Calculated properties

With HSE12, we obtain for PbRb2Se2 (Ibam) (in the Rb2PbTe2 lattice) a theoretical energy gap of 2.26 eV.
Experimentally, ScB12 (Fm-3m) at ambient pressure has a volume of 7.80 Å³/atom (diffraction). Calculations on scandium dodecaboride (Fm-3m) (under an applied pressure of 3 GPa) with r2SCAN yield a volume per atom of 7.7 Å3/atom.
Calculations on Y2Ni4In3 (P-3m1) (on the lattice of Y2Pd4In3) with r2SCAN yield an average nearest-neighbor distance ⟨dNN⟩ of 2.634 Å and a Ni-site bond distance averaged over the first neighbor shell of 3.059 Å.
Calculations on BaMg2P2O8 (P-3) (-1% biaxial strain in the (0001) plane) with rSCAN yield a me* of 0.52 m_e.
With PBEsol, we obtain for Cr3NiP4 (P-1) (remark: not the ground state) an E_form of -0.60 eV/atom.
Calculations on AlNiLa2O6 (R-3) with r2SCAN yield a DOS within ~0.2 eV of EF of 0.290 states/eV per atom, a spin polarization around the Fermi energy of 100 % and a largest local spin magnetic moment μ_spin of 0.996 μ_B.
Calculations on InScSi2 (P-3m1) with r2SCAN+SOC yield a DOS within ~0.2 eV of EF of 0.294 states/eV per atom.
With SevenNet-l3i5 (machine-learned potential), we obtain for Al5NiIrRu3 (P4mm) (remark: without LO-TO splitting) an ω_max(Γ) of 365 1/cm.